We ran HSE06 hybrid DFT on alpha-quartz GeO₂ and found that its volume is 14 Å³ per atom. Experimentally, it has a volume of 13.54 Å³/atom (298 K, diffraction). When TaMnNi₅Rh (space group Pmmm) (-1.6% uniaxial strain along [010]) is calculated with PET-OMat-S (machine-learned potential), the volume is 12 Å³ per atom. When Nb₂PtPd₃ (space group Pmm2) (+1.5% biaxial strain in the (100) plane) is calculated with r2SCAN meta-GGA, the volume is 16 Å³ per atom. When FeIr₄In₃ (space group P4/mmm) (+2.4% biaxial strain in the (001) plane) is calculated with DFT-LDA, the volume is 16 Å³ per atom. We ran r2SCANh+SOC on antiperovskite Ba₃SnO (space group Pm3̄m) (-1.5% biaxial strain in the (001) plane) and found that its volume is 32 Å³ per atom. In the lab, unstrained Ba3SnO (Pm-3m) shows a volume of 32.34 Å³/atom (diffraction). When ilmenite CdSnO3 (space group R-3) (-1.2% uniaxial strain along [1-100]) is calculated with r2SCAN meta-GGA, the volume is 13 Å³ per atom. We ran SevenNet-0 (machine-learned potential) on RePt₆Zn (space group P4/mmm) and found that its volume is 15 Å³ per atom. We ran revTPSS on Zr3Pt2Si4 (space group C2/m) (-0.75% biaxial strain in the (010) plane) and found that its volume is 16 Å³ per atom. We ran DFT (PBEsol) on Ta₅VIrSb (space group Pmm2) and found that its volume is 17 Å³ per atom. We ran r2SCAN+rVV10 on SiCl₂F₃I (space group Cmce) and found that its volume is 22 Å³ per atom. We ran DFT-LDA on Nb₃MoRu₂ (space group P4/mmm) (+1.5% uniaxial strain along [001]) and found that its volume is 16 Å³ per atom. When BaSrCuP₂ (space group Cmc2₁) is calculated with r2SCAN meta-GGA, the volume is 27 Å³ per atom. When Mg₂AgH₅ (space group Cmcm) is calculated with HSE06 hybrid DFT, the volume is 11 Å³ per atom. We ran DFT (PBEsol) on SrRuAl₂ (space group Cmcm) and found that its volume is 21 Å³ per atom. When Sb₂SO₆ (space group Ccce) is calculated with DFT (PBEsol), the volume is 12 Å³ per atom. When C₅FeO₅ (space group C2/c) (at 0.5 GPa) is calculated with rVV10, the volume is 15 Å³ per atom. When C5FeO5 (C2/c) at ambient pressure is measured, the volume is 16.01 Å³/atom (diffraction). We ran HSE06 hybrid DFT on V2CS (space group P63/mmc) and found that its volume is 11 Å³ per atom. We ran DFT (PBEsol) on HfTi₂PdNi₃P₄ (space group Pm) (at 8 GPa) and found that its volume is 13 Å³ per atom. We ran DFT-LDA on Pd₇Au₂ (space group P3̄1m) and found that its volume is 15 Å³ per atom. When Nb₈Mn (space group I4/mmm) is calculated with DFT (PBEsol), the volume is 17 Å³ per atom. When InSbSTe₂ (space group Cm) is calculated with MS1 (remark: doubtful: it relaxed to a cell whose proportions differ from the given one's by over 8%), the volume is 30 Å³ per atom. When YLu₅Ru₄Ni₂ (space group I4/mmm) (at 1.5 GPa) is calculated with DFT (PBEsol), the volume is 18 Å³ per atom. We ran WC on Ni2In-type SrH₂ and found that its volume is 13 Å³ per atom. Measurements on SrH2 (Pnma) find a volume of 14.93 Å³/atom (293 K, diffraction). When Sr₃AsClBr₂ (space group P4/mmm) (+0.5% biaxial strain in the (001) plane) is calculated with MACE-MPA-0 (machine-learned potential), the volume is 35 Å³ per atom.